formula  symmetry  system  functional  cell volume per atom [A^3/atom]  expt.
Fe4CoPdNi2  Amm2  +4.5% biaxial strain in the (001) plane  PET-OMat-S (machine-learned potential)  12.6  -
GaBNAs  Pmn2_1  -  r²SCAN  12.7  -
In6AlAs4Sb3  R3m  +2% biaxial strain in the (0001) plane  GGA-PBE  32.6  -
hcp cobalt metal  -  -  GGA-PBEsol  10.3  volume = 11.08 Å³/atom (diffraction)
BaPbZr2O6  Cmcm  -  GGA-PBE  14.8  -
2H-WSe2  P63/mmc  -2% biaxial strain in the (0001) plane  GFN1-xTB (tight binding)  18.2  unstrained WSe2 (P63/mmc): volume = 20.26 Å³/atom (diffraction)
GaAl4BN6  P3m1  -  GGA-PBEsol  9.9  -
TiO2  P3121  +2.4% biaxial strain in the (0001) plane  GFN1-xTB (tight binding)  17.3  unstrained TiO2 (P42/mnm): volume = 10.41 Å³/atom (diffraction)
TaGe  F-43m  -  rev-vdW-DF2  24.9  -
TaCuAl2  I4/mmm  -  PET-OMat-S (machine-learned potential)  15.5  -
W3Al  Immm  +2.4% uniaxial strain along [001]  PET-OMAD-S (machine-learned potential)  15.5  -
Dy3Zr7Cr3As3  P-62m  -  GGA-PBE  21.3  -